DFT results

ferroelectric orthorhombic ZrO2 by DFT-r2SCAN → calculated least direct gap slope with log volume -0.84 eV, hydrostatic bulk modulus 205 GPa; vs observed: ZrO2 (P21/c): bulk modulus 159 GPa (powder, 298 K, synchrotron X-ray diffraction under hydrostatic pressure)
BaNi12P6 (space group R-3m) by DFT-r2SCAN → mean Bader basin volume (Ba) 24.5 Å³, mean Bader basin volume (Ni) 11.3 Å³, mean Bader basin volume (P) 14.4 Å³
Li4SeO5 (space group C2/c) by DFT-r2SCAN → nearest neighbours (Se–O) 1.71 Å, nearest neighbours (Li–O) 1.93 Å
Hf2AlSi (space group Amm2) by DFT-r2SCAN → interband ε2 (0.5 eV) 27, interband ε2 (0.75 eV) 18, interband ε2 (1 eV) 17, interband ε2 (1.25 eV) 16, interband ε2 (1.5 eV) 20, interband ε2 (2 eV) 16
Na2CaCdSb2 (space group Pmc2_1) by r²SCAN+rVV10 → mean electron effective mass 0.17 m_e
Ba3Y2O5Cl2 (space group I4/mmm) by DFT-HSE06 → calculated least direct gap 5.21 eV, calculated band gap with spin-orbit coupling 5.14 eV
LiTaSeS (space group P63mc) by DFT-r2SCAN → mean electron effective mass 0.53 m_e
C16H7CuN9 (space group P-1) by DFT-HSE06 → sizes of the largest moments within atomic spheres (Cu) 0.75 μB